Simulation summary

KYAg10 [P6/mmm] was studied in DFT-PBEsol, where its mean atomic volume equals 20 Å³ per atom.

Within DFT-PBEsol, ScGaO3 [C2/m] is found to have a mean distance between the scandium site and the 7 closest atoms of 2.260 Å.

BaSrMn2O6 [P-6m2] (no spin) was studied in DFT-PBE (remark: doubtful: it includes the strain energy of another functional's geometry), where its energy relative to the FM-initialized state equals 881.9 meV per Mn atom.

tetragonal SiS2 [I-42d] (-3% uniaxial strain along [100]) was studied in DFT-PBE, where its lowest ω_opt(Γ) (< 0 if imaginary) equals 115.8 cm^-1.

Within r²SCAN+rVV10, GaB3N2P2 [P3m1] (in the unit cell of AlB3N2P2) is found to have a calculated minimum direct energy gap of 0.788 eV.

Within DFT-PBE, ordered Si0.25Ge0.75S2 [C2] is found to have a mean atomic volume of 25 Å³ per atom.

Within DFT-r2SCAN, Pt4Pd2GeSi2 [Immm] (uniaxially strained by +1.5% along [010]) is found to have a calculated bandgap of 0.0 eV.

MnPtTe2 [P-3m1] was studied in PET-OMat-S (machine-learned potential), where its shear modulus (VRH average) equals 14.23 GPa, its aggregate Young's modulus Y (VRH) equals 40.31 GPa, its C11 equals 106.5 GPa, its C12 equals 76.28 GPa, its C13 equals 63.95 GPa and its C33 equals 101.5 GPa.

SnGeSi2O8 [Cmmm] (+1.6% biaxial strain in the (001) plane, other dimensions held) was studied in DFT-PBE, where its average electron effective mass equals 0.26 m0.

Within DFT-r2SCAN, a sheet of BN (both in-plane lattice constants changed by +0.75%) is found to have an electron affinity χ of 0.8 eV.

Within rev-vdW-DF2, Ga2AsBr [R3m] (ε_biax = -0.5% in the (0001) plane) is found to have a calculated bandgap of 1.1 eV.

In3GaSe3S [P3m1] was studied in PBE+D3(BJ), where its mean atomic volume equals 27 Å³ per atom.

SiSn [R-3m] was studied in DFT-PBE, where its mean atomic volume equals 28 Å³ per atom.

PtMg2 [Fm-3m] was studied in DFT-PBE, where its lowest ω_opt(Γ) (< 0 if imaginary) equals 192.9 cm^-1.

Within SevenNet-0 (machine-learned potential), HfNbW2Mo4 [P4/mmm] is found to have a heat of formation of -0.1 eV/atom.

Within DFT (LDA), AuAlTe2 [P3m1] is found to have a DOS within ~0.2 eV of EF of 0.271 states/eV per atom and an average Fermi velocity of 3.349 10⁵ m/s.

MgGeO2 [P4mm] was studied in revTPSS, where its average electron effective mass equals 0.56 m0.

Within rSCAN, NiCuAl2 [P-6m2] (in the unit cell of AgCuAl2) (remark: doubtful) is found to have an average Fermi velocity of 5.931 10⁵ m/s.

Within DFT-PBEsol, K2S [P63/mmc] is found to have a lowest ω_opt(Γ) (< 0 if imaginary) of 39.34 cm^-1 and a mean clamped-ion dielectric constant of 3.736.

Within PET-OMAD-S+D3(BJ) (machine-learned potential), CsKPdF6 [F-43m] (remark: without LO-TO splitting) is found to have a highest phonon wavenumber at q = 0 (without LO–TO splitting) of 585 cm^-1.

ordered Si0.5Ge0.25Sn0.25 [P-4m2] (ε_biax = +1.2% in the (001) plane) was studied in GFN1-xTB (tight binding), where its strain energy per atom equals 2.001 meV per atom and its avg. in-plane stress (+ = tension) equals 1.060 GPa.

Within DFT-r2SCAN, Co [Fd-3m] is found to have a DOS within ~0.2 eV of EF of 0.797 states/eV per atom, a spin polarization near the Fermi level of -70.70 %, a shear modulus (VRH average) of 89.48 GPa, an aggregate Young's modulus Y (VRH) of 233.6 GPa, a maximum atom-resolved spin moment of 1.959 Bohr magnetons and an E − E_hcp of 158.4 meV per atom. Experiment gives Co (P63/mmc) a shear modulus of 76.5 GPa, a Young's modulus of 211 GPa (in tension) and an ordered moment of 1.72 μB (for Co, 0 K, neutron diffraction).

K2Te [Fm-3m] (shear strain of +5.4% between the [001] and [110] directions) was studied in HSE06@PBE, where its calculated bandgap equals 2.8 eV.

GaN (ε_biax = -0.75% in the (0001) plane) was studied in vdW-DF2, where its calculated minimum direct energy gap equals 1.288 eV. In experiments on unstrained GaN (wurtzite, P63mc), the band gap is 3.4 eV (optical).

Within DFT (LDA), Y3In3AlGaN8 [Cm] (uniaxially strained by +2.4% along [001]) is found to have an average electron effective mass of 0.18 m0.

Within DFT-PBEsol, CoPd [R-3m] (pressure: 4.5 GPa) is found to have a relative change in volume ΔV/V0 of -1.981 %.

Within PET-OMat-S (machine-learned potential), Zr8Al4CN3 [P-3m1] is found to have a mean atomic volume of 17 Å³ per atom.

HfZrVS6 [P3m1] was studied in DFT-r2SCAN, where its calculated bandgap equals 0.0 eV.

Mg4Zn3O7 [R-3m] (uniaxially strained by -1.5% along [1-100]) was studied in DFT-PBEsol, where its mh* (harmonic average over directions) equals 1.218 m0, its strain energy per atom equals 1.874 meV per atom and its applied uniaxial stress (σ > 0 for tension) equals -4.012 GPa.

ZrBeSi [P63/mmc] (ε_biax = -0.75% in the (10-10) plane) was studied in DFT-r2SCAN (remark: without LO-TO splitting), where its highest phonon wavenumber at q = 0 (without LO–TO splitting) equals 684 cm^-1.

Within GFN1-xTB (tight binding), ordered W0.5Mo0.5S2 [R3m] (remark: doubtful: it relaxed to a cell whose proportions differ from the given one's by over 8%) is found to have a mh* (harmonic average over directions) of 0.664 m0.

Within DFT-PBEsol, AgGaS2 [Pmn21] is found to have a DOS within ~0.2 eV of EF of 0.028 states/eV per atom.